PBEsol gives a freestanding sheet of AmOI a magnetic moment per atom of 2.0 μB per atom.

PBEsol gives EuAg2Si2 (space group I4/mmm) ((110) in-plane biaxial strain of -1.6%) a lattice parameter along the a axis of 4.209 angstrom, a cell parameter along the c axis of 10.34 angstrom, a density ρ of 7.690 g/cm^3, an average nearest-neighbour interatomic distance of 2.564 angstrom, a minimum first-shell distance around Eu of 3.143 angstrom and a longest Eu bond length in the first coordination shell of 3.333 angstrom. Measurements on unstrained EuAg2Si2 (I4/mmm) find a = 4.17, c = 11.14 Å (diffraction).